WSSe in P3m1
functional: optB88-vdW
calculated energy band gap: 0.76 eV
measured: WSSe (P3m1): optical gap 1.9 eV (film, 1 layer, 0 K, photoluminescence)

Sr3HfTiO7 in I4mm, +2.4% biaxial strain in the (001) plane
functional: PBE0
calculated energy band gap: 3.99 eV